compound, space group, expt., method, result
TaIrCuAl5, P3m1, -, PBEsol, formation energy -0.30 eV per atom
Cr2Pt2AgAu3, Fmmm, -, HSE06, formation energy -0.17 eV per atom
TaS2, Fmm2, -, LDA (VWN), density of states N(E) averaged over approximately E_F ± 0.2 eV 0.784 states/eV per atom; average band velocity magnitude at E_F 2.616 10⁵ m/s
Ba2ZnO3, P-3m1, Ba2ZnO3 (C2/c): volume 17.36 Å³/atom (diffraction), PBEsol+D3(BJ), volume per atom 16.1 A^3/atom